- Ti3V2Si3 (P63/mcm, #193), (0001)-oriented surface: DFT (r2SCAN) electron work function 3.68 eV
- Mg2Ti4N3 (R-3m, #166), (0001)-oriented surface, slab: large: BEEF-vdW, on RPBE's structures ΔE_ads of H* (DFT, BEEF-vdW) -0.35 eV
- Ta4Rh9Pt7 (P4/mmm): DFT (r2SCAN) density 16.90 g/cm³, decomposition energy ΔE_d (compound minus competing phases) 24 meV per atom, cohesive energy (E_coh) 6.61 eV atom⁻¹, density of states at the Fermi level 0.83 per eV per atom
- CsNa2BO3 (Pmmn, #59): DFT (r2SCAN) calculated minimum direct energy gap 4.33 eV
- Cs4La3YSe8 (R-3m, #166): DFT (r2SCAN) calculated E_gap 2.44 eV
- Ba10CuB5N12 (C2/m, #12): DFT (r2SCAN) density 4.94 g/cm³, decomposition energy ΔE_d (compound minus competing phases) 25 meV per atom, cohesive energy (E_coh) 5.09 eV atom⁻¹
- ThTc2B2 (Fddd, #70): DFT (r2SCAN) volume 15.3 Å³ per atom
- Li2Y(BH4)S2 (P3): r²SCAN0 calculated minimum direct energy gap 5.22 eV, density 2.41 g/cm³, decomposition energy ΔE_d (compound minus competing phases) 28 meV per atom
- Cs2GeO3 (cesium metagermanate) (Cmcm, #63): hybrid DFT (HSE06) calculated E_gap 4.55 eV
- Sc3Hf7C9 (R-3m, #166): DFT (r2SCAN) G 151 GPa, Young's modulus 362 GPa
- BaAg23CdNi7F48 (P-1, #2): r²SCAN+U largest local moment 1.69 μ_B, saturation magnetization 0.07 T, energetic preference for ferromagnetism over the lowest-lying alternative ordering -45.2 meV per magnetic atom
- Ho2YbN2 (P-3m1, #164): r²SCAN+D4 (remark: 4f moments left out; the magnetic order is undecided) magnetic moment per atom 0.03 μ_B/atom
- Ta3Co2OsN (Fd-3m, #227): DFT (r2SCAN) volume 13.1 Å³ per atom
- Hf3TaWSi3N (P-31m, #162): DFT (r2SCAN) bulk modulus K 214 GPa
- Cs2TeSe4 (C2, #5): r²SCAN+rVV10 calculated E_gap 0.67 eV
- NbMoFeCoSi2 (Pmn21, #31): DFT (r2SCAN) density 7.67 g/cm³, decomposition energy ΔE_d (compound minus competing phases) 40 meV per atom, cohesive energy (E_coh) 5.60 eV atom⁻¹, density of states at the Fermi level 0.45 per eV per atom
- Cs2CuInBi2 (Ibam, #72): r²SCAN+rVV10 magnetic moment per atom 0.00 μ_B/atom
- ZrSb3 (P21/m, #11), (001)-oriented surface: r²SCAN+D4 electron work function 4.34 eV
- La2BiInO7 (Imma, #74): DFT (r2SCAN) magnetic moment per atom 0.00 μ_B/atom
- cubic perovskite SrCrO3 (Pm-3m): r²SCAN+U volume 11.1 Å³ per atom
- MnIrSn (F-43m): DFT (r2SCAN) volume 19.2 Å³ per atom; vs measured: volume 19.69 Å³/atom (diffraction)
- Cu2MgI4 (P-3m1): hybrid DFT (HSE06) calculated E_gap 3.09 eV
- HfNb3S2 (Pmma, #51): r²SCAN+rVV10 magnetic moment per atom 0.00 μ_B/atom
- KSiTe (Fm-3, #202), (111)-oriented surface: r²SCAN+rVV10 surface formation energy 0.26 J/m^2